HSE06+D3(BJ) predicts that GeInS₃ [C2/m] has a calculated VBM–CBM gap of 1.53 eV.
DFT-PBEsol predicts that FNa₂RbTe [P4/mmm] has a ΔEf of -1.55 eV atom⁻¹.
DFT (LDA) predicts that CuRh₂Si₂ [P4/mbm] has a ΔEf of -0.59 eV atom⁻¹.
PET-OMAD-S (machine-learned potential) gives rock salt titanium mononitride an isotropic shear modulus μ (Hill approximation) of 166.3 GPa, a Hill Young's modulus EH of 417.1 GPa, an elastic stiffness c11 of 594.8 GPa, an elastic stiffness c12 of 126.8 GPa, an elastic stiffness c44 of 131.9 GPa and a maximum zone-centre vibrational frequency of the computational cell of 575.6 cm-1. Experimentally, it has a shear modulus of 176.2 GPa, a Young's modulus of 345 GPa, a C11 of 625 GPa (cubic), a C12 of 165 GPa (cubic) and a C44 of 163 GPa (cubic).
DFT (r2SCAN) predicts that BeZnCd2SeTe3 [Amm2] has a directionally averaged hole effective mass (harmonic mean) of 0.255 m_0, a maximum zone-centre vibrational frequency of the computational cell of 433.7 cm-1 and an enthalpy of mixing ΔH_mix from the Amm2 end members BeZn₃SeTe₃ and BeCd₃SeTe₃ of 10.35 meV per atom.
DFT-PBEsol gives Rh₅Sn₃ [Cmmm] (remark: without LO-TO splitting) a maximum zone-center phonon frequency (no LO-TO splitting) of 253 cm-1.
DFT-PBEsol gives Ca6PtAg [Amm2] an electronic density of states near the Fermi level (within about 0.2 eV) of 0.790 states/eV per atom, an isotropic shear modulus μ (Hill approximation) of 12.66 GPa, a Hill Young's modulus EH of 32.86 GPa, a Poisson's ratio (Voigt–Reuss–Hill average) of 0.298, an isotropic aggregate VP of 3.480 km/s and an isotropic aggregate VS of 1.866 km/s.
revTPSS predicts that AlNi₂Pd [P4/mmm] (at 2.5 GPa) has a magnetic moment of 0.18 μ_B/atom.
HSE06+BSE predicts that AsF₄Rb [C2] has an EB of the lowest-lying direct exciton of 2.228 eV, an optical gap (lowest bright exciton) of 4.065 eV and an index of refraction at 589 nm (excitons included) of 1.606.
DFT-PBEsol gives Ru3Al [Fm-3m] (on the lattice of Fe3Al) an electronic density of states near the Fermi level (within about 0.2 eV) of 0.929 states/eV per atom and a mean magnitude of the group velocity on the Fermi surface of 2.335 10⁵ m/s.
PET-OMat-S (machine-learned potential) gives Ca₂PdPt [Fm-3m] a lowest optical phonon frequency at Γ (imaginary shown as negative) of 62.23 cm-1.
DFT-PBEsol predicts that In₂Pt₃Ti [P4/mmm] has a lowest optical phonon frequency at Γ (imaginary shown as negative) of 40.25 cm-1.
rev-vdW-DF2 predicts that CdAt2 [I-42d] has a me* of 0.18 m_0.
DFT-PBEsol predicts that GaIrScTi [P4mm] has an elastic stiffness c13 of 115.0 GPa, an elastic stiffness c33 of 164.4 GPa, an elastic stiffness c44 of 68.84 GPa, a ħω_p (directional average) of 3.504 eV, a Drude ħω_p (ab-plane component) of 2.619 eV and a Drude plasma energy ħω_p along the c axis of 4.807 eV.
PET-OMAD-S (machine-learned potential) predicts that AuTiW [P-3m1] has an isotropic shear modulus μ (Hill approximation) of 47.03 GPa, a Hill Young's modulus EH of 130.4 GPa, an elastic stiffness c11 of 325.5 GPa, an elastic stiffness c12 of 177.7 GPa, an elastic stiffness c13 of 112.2 GPa and an elastic stiffness c33 of 283.4 GPa.
LDA+U predicts that AlGaS₆Zn₃ [R3m] has a calculated VBM–CBM gap of 0.00 eV.
PET-OMat-S (machine-learned potential) gives HgS₂SeTeZn₃ [Pmm2] a volume of 24.7 Å³/atom.
hybrid DFT (HSE06) predicts that Pt2CoAl3 [P4/mmm] (+1.5% uniaxial strain along [110]) (remark: without LO-TO splitting) has a maximum zone-center phonon frequency (no LO-TO splitting) of 383 cm-1.
PET-OMat-S (machine-learned potential) gives Pb₃SeSnTe₃ [P4/mmm] (+1% biaxial strain in the (001) plane) a volume of 34.1 Å³/atom.
DFT-PBEsol gives PdTi₂W [P4/mmm] an electronic density of states near the Fermi level (within about 0.2 eV) of 0.701 states/eV per atom, a mean magnitude of the group velocity on the Fermi surface of 3.610 10⁵ m/s, an isotropic shear modulus μ (Hill approximation) of 69.52 GPa, a Hill Young's modulus EH of 185.7 GPa, an elastic stiffness c11 of 282.3 GPa and an elastic stiffness c12 of 160.6 GPa.
mBJ gives scandium niobate [I4₁/a] a calculated lowest direct band-gap energy E_dir of 4.539 eV. Experimentally, ScNbO4 (monoclinic wolframite-type, P2/c) has a band gap of 4.8 eV (powder, UV-vis diffuse reflectance).
mTASK predicts that PbO [Pmn21] (on the lattice of SnO) has a calculated VBM–CBM gap of 2.88 eV. In the lab, unstrained PbO (litharge (α, tetragonal), P4/nmm) shows a band gap of 1.9 eV.
DFT (r2SCAN) gives BrCl₃Cs₂InK [Pm] an average nearest-neighbor distance around Br (CN = 6) of 3.434 Å and an average nearest-neighbor distance around Cl (CN = 6) of 3.358 Å.
HISS gives Al₂Ga₃N₄Sb [R3m] a volume of 13.9 Å³/atom.